Computed values

Task: estimate the SevenNet-l3i5 (machine-learned potential) result for rock-salt ScN (Fm-3m) (-1% biaxial strain in the (001) plane) (remark: without LO-TO splitting).
Answer: ω_max(Γ) 320 cm^-1
Experimentally, ScN (Fm-3m) has a highest zone-centre phonon of 340.7 cm⁻¹ (film, spectroscopic ellipsometry).

Q: What does PW91 give for Hf2O8TiW (#6) (-2.4% biaxial strain in the (001) plane)?
A: The N(E) within ~0.4 eV of EF is 0.337 states/eV per atom, the spin polarization near the Fermi level is 17.01 % and the maximum local spin moment is 0.209 μ_B.

Q: What does r2SCAN give for CO2 (P3121)?
A: The calculated E_gap is 7.02 eV.

Task: estimate the rev-vdW-DF2 result for Mo4SSe3Te4 (#6) (-2.4% uniaxial strain along [010], other dimensions held).
Answer: strain energy Es 6.717 meV/atom and uniaxial stress (+ tensile, − compressive) -3.991 GPa

Task: estimate the PBE result for Fe2Pd3Pt3 (#99) (-1.5% biaxial strain in the (001) plane).
Answer: ε⊥ (normal to the (001) plane) 1.877 %

Task: estimate the PBE+D3 result for Al3NAs2 (Imm2).
Answer: V/N 18.0 Å^3/atom

Task: estimate the PBE result for CoFe3Ni5Pd3 (#25).
Answer: N(E) within ~0.4 eV of EF 0.838 states/eV per atom, spin polarization near the Fermi level -62.51 % and maximum local spin moment 3.086 μ_B

Q: What does PBE+U give for B2LuO6V (#148)?
A: The maximum local spin moment is 1.910 μ_B.

Q: What does SevenNet-0+D3(BJ) (machine-learned potential) give for CdMnTe2 (#160) (-1.5% uniaxial strain along [11-20]) (remark: not the ground state)?
A: The strain energy Es is 0.361 meV/atom and the uniaxial stress (+ tensile, − compressive) is -0.290 GPa.

Task: estimate the optB88-vdW result for a 2D sheet of Br4CuGa (+4% biaxial strain in its plane).
Answer: ionization potential (IP) 5.76 eV

Task: estimate the PBE+U result for As2Ba2MnO8 (#12).
Answer: magnetic moment 0.00 μB per atom

Q: What does PBEsol give for ordered Ta0.25Nb0.75N (#25)?
A: The heat of formation is -1.38 eV per atom.

Task: estimate the PBE result for CLaMn2 (#180).
Answer: heat of formation 0.15 eV per atom

Q: What does PBE give for half-Heusler CoMnSb (remark: without LO-TO splitting)?
A: The ω_max(Γ) is 243 cm^-1.

Task: estimate the GFN1-xTB (tight binding) result for ordered Ge0.75Si0.25 (#160) (remark: without LO-TO splitting).
Answer: ω_max(Γ) 322 cm^-1

Q: What does PBE give for ordered Cd0.75Zn0.25Se (#156)?
A: The V/N is 27.9 Å^3/atom.